| compound | space group | system | functional | result | experiment |
|---|---|---|---|---|---|
| KBO2 | Fd-3m | - | PET-OMat-S (machine-learned potential) | incompressibility 149 GPa | - |
| Ge₂Sb₂Te₅ (GST225) | Cm | - | r2SCAN meta-GGA | formation energy per atom -0.04 eV atom⁻¹ | Ge2Sb2Te5 (layered tetradymite-like, P-3m1): formation enthalpy -96.16 kJ/mol (298 K, silver-saturated, extrapolated from 455-505 K, EMF of galvanic cells) |
| GeTe | - | sheet | DFT (PBE) | average in-plane Young's modulus Y_2D 38.14 N/m | - |
| ordered W₀.₅Mo₀.₅Se₂ | P3̄m1 | +4.5% biaxial strain in the (0001) plane | PBE+D3(BJ) | calculated minimum direct band gap 0.923 eV | unstrained W0.5Mo0.5Se2 (alloy, P63/mmc): smallest direct gap 1.6 eV (80 K, reflectance) |
| ordered Ge₀.₂₅Si₀.₇₅O₂ | Cmmm | +1% biaxial strain in the (001) plane | DFT (PBEsol) | elastic strain energy 2.163 meV atom⁻¹; mean biaxial stress (tension positive) 4.564 GPa | - |
| Pt₂Ag₂AlAs | P4mm | +1% biaxial strain in the (100) plane, other dimensions held | DFT (PBEsol) | average nearest-neighbour interatomic distance 2.565 Å; distance from platinum to the closest atom in its first coordination shell 2.536 Å; longest Pt–X distance (X = first-shell neighbor) 3.073 Å | - |
| NiAs-type PtSn | P6₃/mmc | - | DFT (PBEsol) | DOS within ~0.2 eV of E_F 0.368 states/eV per atom; Fermi-surface average of v_F 9.971 10⁵ m/s | - |
| Cd₄SbB₃O₁₀ | Cm | - | PBE+D3 | orientationally averaged effective hole mass (harmonic average) 2.655 m0 | - |